Calculated properties

Compound & Space group & System & Theory & Remark & Result & expt. \\
\hline
BiThO₃F & P4/nmm, tetragonal & - & r2SCAN & - & density ρ 9.51 g/cm^3; ΔE vs. competing phases 41 meV per atom; crystal binding energy relative to isolated atoms 5.97 eV atom⁻¹ & - \\
KBiTi2O6 & Amm2 & no spin & r2SCAN & - & theoretical direct band gap 3.35 eV & K0.5Bi0.5TiO3 (alloy, P4mm): optical gap 3.01 eV (ceramic, direct, (αhν)^2 plot, UV-visible Tauc plot) \\
VN₂H₂ & P3̄m1, trigonal & - & r2SCAN & - & theoretical E_g 0.20 eV & - \\
Bi2MnO6 & P-31m & - & r²SCAN+rVV10 & - & density ρ 8.49 g/cm^3; ΔE vs. competing phases 329 meV per atom; crystal binding energy relative to isolated atoms 4.03 eV atom⁻¹; DOS(E_F) 0.26 per eV per atom & - \\
hydrogen bromide phase III & Cmc2₁, orthorhombic & - & r²SCAN+rVV10 & - & volume per atom 21.5 Å³/atom & volume 23.36 Å³/atom (diffraction) \\
PdAuPb & Pnma, orthorhombic & - & r2SCAN & - & magnetization M 0.00 Bohr magnetons per atom & - \\
KLaRu₂O₆ & Imm2, orthorhombic & - & r2SCAN & - & magnetization M 0.40 Bohr magnetons per atom & - \\
MnIr & I4₁/amd, tetragonal & - & r2SCAN & - & theoretical E_g 0.00 eV & - \\
Be₂CO₄ & I4̄2d, tetragonal & - & PBE & - & volume per atom 7.1 Å³/atom & - \\
BPS₄ (boron thiophosphate) & I222, orthorhombic & - & HSE06 & - & theoretical direct band gap 3.99 eV; density ρ 1.66 g/cm^3; ΔE vs. competing phases -47 meV per atom & BPS4 (alloy, Ibam): band gap 3.3 eV (UV-vis-NIR spectroscopy); BPS4 (α, orthorhombic, I222): density 1.98 g/cm³ (experimental, not X-ray) \\
Sc2NiGe & P21/m & - & PBE & - & density ρ 5.09 g/cm^3; ΔE vs. competing phases 29 meV per atom; crystal binding energy relative to isolated atoms 4.89 eV atom⁻¹; DOS(E_F) 0.26 per eV per atom & - \\
Fr2CoO3 & C2/m & - & r²SCAN+U & - & maximum magnetic moment on an individual atom 2.84 μB; volume magnetization μ_0M 0.00 T; energy by which FM order is favored over the best competing order -283 meV per magnetic atom & - \\
Li₂VCl₄ & Cmmm, orthorhombic & - & PBE & - & enthalpy of formation -1.58 eV atom⁻¹ & - \\
LiCoAs & P6̄2m, hexagonal & - & r2SCAN & - & volume per atom 13.2 Å³/atom & - \\
U₄Zn₇Ge₆ & Im3̄m, cubic & - & PBE & - & maximum magnetic moment on an individual atom 2.15 μB; volume magnetization μ_0M 0.00 T; modulus of the electron spin polarization P(E_F) 0.0 %; energy by which FM order is favored over the best competing order -108.9 meV per magnetic atom & - \\
Rb2CaFeF6 & Immm & - & r²SCAN+U & the magnetic order is undecided & maximum magnetic moment on an individual atom 3.49 μB; volume magnetization μ_0M 0.29 T; energy by which FM order is favored over the best competing order 0.0 meV per magnetic atom & - \\
ZnTaO₂N & Cc, monoclinic & - & HSE06 & - & enthalpy of formation -1.75 eV atom⁻¹ & - \\
K₂FeAuCl₆ & P2₁/c, monoclinic & - & r²SCAN+rVV10 & - & density ρ 3.53 g/cm^3; ΔE vs. competing phases 54 meV per atom; crystal binding energy relative to isolated atoms 3.29 eV atom⁻¹ & - \\
Co₃PdF₁₂ & C2/c, monoclinic & - & r²SCAN+U & - & maximum altermagnetic splitting ΔE_max 0.56 eV; mean altermagnetic spin-splitting energy ⟨ΔE⟩ 0.208 eV; energy of the lowest non-altermagnetic order relative to the lowest altermagnetic order 14.9 meV per magnetic atom & - \\
RbCrHfF₇ & Cm, monoclinic & - & r²SCAN+U & - & volume per atom 15.0 Å³/atom & - \\
Na₆CuPd₂O₆ & C2/m, monoclinic & - & r2SCAN & - & enthalpy of formation -1.24 eV atom⁻¹ & - \\
Rb₄ScCr₂F₁₂ & I4₁md, tetragonal & - & r²SCAN+U & - & volume per atom 15.9 Å³/atom & - \\
Li7Fe2O2Cl8 & R-3m & - & r²SCAN+U+rVV10 & - & volume per atom 15.7 Å³/atom & - \\
Rb2TcCl6 & Fm-3m & - & r²SCAN+rVV10 & - & current spin polarization along the optimal direction 0.0 %; maximum altermagnetic splitting ΔE_max 0.00 eV; mean altermagnetic spin-splitting energy ⟨ΔE⟩ 0.000 eV & - \\
La₂ScBC₃ & P4/mmm, tetragonal & - & r2SCAN & - & volume per atom 16.5 Å³/atom & - \\
Sr2(HSO4)2(SO4) & C2/c & - & r²SCAN+rVV10 & - & volume per atom 12.6 Å³/atom & - \\
RbBiSe₂ & R3̄m, rhombohedral & - & r²SCAN+rVV10 & - & shear modulus of elasticity 22 GPa; tensile modulus 54 GPa & - \\
La₃MnN₅ & I4/mcm, tetragonal & - & r2SCAN & - & maximum magnetic moment on an individual atom 0.83 μB; volume magnetization μ_0M 0.09 T; modulus of the electron spin polarization P(E_F) 100 %; energy by which FM order is favored over the best competing order 25 meV per magnetic atom & - \\
CsVO₃ (cesium metavanadate) & Pbcm, orthorhombic & - & r2SCAN & - & enthalpy of formation -2.56 eV atom⁻¹ & - \\
Tl₂PS₃ & P1̄, triclinic & spin polarisation off & r²SCAN+rVV10 & - & bulk modulus B 21 GPa & - \\
CeZrTaO₆ & Cm, monoclinic & - & PBE & - & enthalpy of formation -3.22 eV atom⁻¹ & - \\
Ga₂AlS₃Cl₃ & Pmn2₁, orthorhombic & - & PBE & - & volume per atom 28.2 Å³/atom & - \\